Computed values

Formula & Space group & System & Method & Remark & Highest-frequency Γ mode without LO–TO splitting [cm⁻¹] & expt. \\
\hline
TiMnCoSn & F-43m & under biaxial strain of +3% in the (001) plane, other dimensions fixed & GGA-PBEsol & without LO-TO splitting & 247 & - \\
Ba3SeO6 & R-3 & - & r2SCAN meta-GGA & without LO-TO splitting & 699 & - \\
In2SnTeO8 & Cmmm & at 4 GPa & r2SCAN meta-GGA & without LO-TO splitting & 784 & - \\
MgZn2O3 & I-4m2 & at 4 gigapascals & GGA-PBEsol & without LO-TO splitting & 598 & - \\
KICl2 & P63/mmc & - & HSE06 hybrid DFT & without LO-TO splitting & 285 & - \\
CsHF & C2/m & at 4.5 gigapascals & GGA-PBEsol & without LO-TO splitting & 3935 & - \\
CdMg5S5Se & P3m1 & - & GGA-PBEsol & without LO-TO splitting & 393 & - \\
Sc5AlN6 & P2/m & - & PET-OMAD-S (machine-learned potential) & without LO-TO splitting & 693 & - \\
LaNi2As2 & I4/mmm & +1.5% biaxial strain in the (001) plane & PET-MAD-S 1.6 (machine-learned potential) & without LO-TO splitting & 225 & - \\
AuBiOS & Cmme & - & DFT-LDA & without LO-TO splitting & 438 & - \\
Mg2Zn5S7 & R3m & - & GGA-PBEsol & without LO-TO splitting & 413 & - \\
Cd4Zn4S7Se & P3m1 & - & PET-OMAD-S (machine-learned potential) & without LO-TO splitting & 335 & - \\
Sc6NiRu2Ir3 & C2/m & - & r2SCAN meta-GGA & without LO-TO splitting & 295 & - \\
GdCuOSe & P4/nmm & - & r2SCAN meta-GGA & without LO-TO splitting & 503 & - \\
TiCrN & P4/nmm & - & PET-OMat-S (machine-learned potential) & without LO-TO splitting & 614 & - \\
MgLa2GeO6 & R-3 & - & r²SCAN+D3(BJ) & without LO-TO splitting & 738 & - \\
Cd3SnSe4 & I-42m & -1% axial strain in the [100] direction & GGA-PBEsol & without LO-TO splitting & 176 & - \\
MgIn2GeN4 & I-42m & biaxially strained by -1.5% in the (100) plane & r2SCAN meta-GGA & without LO-TO splitting & 705 & - \\
WGe2 & I4/mmm & - & GGA-PBEsol & without LO-TO splitting & 273 & - \\
LiIn2BiI6 & R3 & - & r2SCAN meta-GGA & without LO-TO splitting & 165 & - \\
TlPS2Se2 & P1 & - & PET-MAD-S 1.6 (machine-learned potential) & without LO-TO splitting & 526 & - \\
Rb6OTe2 & P-3m1 & - & r²SCAN+D3(BJ)-ATM & without LO-TO splitting & 268 & - \\
CoBr3 & C2/m & - & r²SCAN+rVV10 & without LO-TO splitting & 303 & - \\
La2PdCuGe2 & P-6m2 & +2.4% strain along [1-100], no Poisson relaxation & HSE06 hybrid DFT & without LO-TO splitting & 206 & - \\
PbO2 & C2/m & +3% axial strain in the [010] direction & PET-OMat-S (machine-learned potential) & without LO-TO splitting & 569 & unstrained PbO2 (P42/mnm): highest zone-centre phonon = 653 cm⁻¹ (Raman) \\
Ruddlesden-Popper Ba2SnO4 & - & - & r²SCAN+D3(BJ) & without LO-TO splitting & 619 & - \\
MgNi2Al & Fm-3m & - & r2SCAN meta-GGA & without LO-TO splitting & 353 & - \\
ReAgF6 & R-3 & - & MACE-MPA-0 (machine-learned potential) & without LO-TO splitting & 605 & - \\
Zn6TiO8 & Fm-3m & +1.5% uniaxial strain along [111] & GGA-PBEsol & without LO-TO splitting & 610 & - \\
SrCu2 & P6/mmm & - & HSE06 hybrid DFT & without LO-TO splitting & 168 & - \\
ZrGeSb & P4/nmm & -1% axial strain in the [001] direction & GGA-PBEsol & without LO-TO splitting & 226 & - \\
Cu2In & Cmcm & - & r2SCAN meta-GGA & without LO-TO splitting & 215 & - \\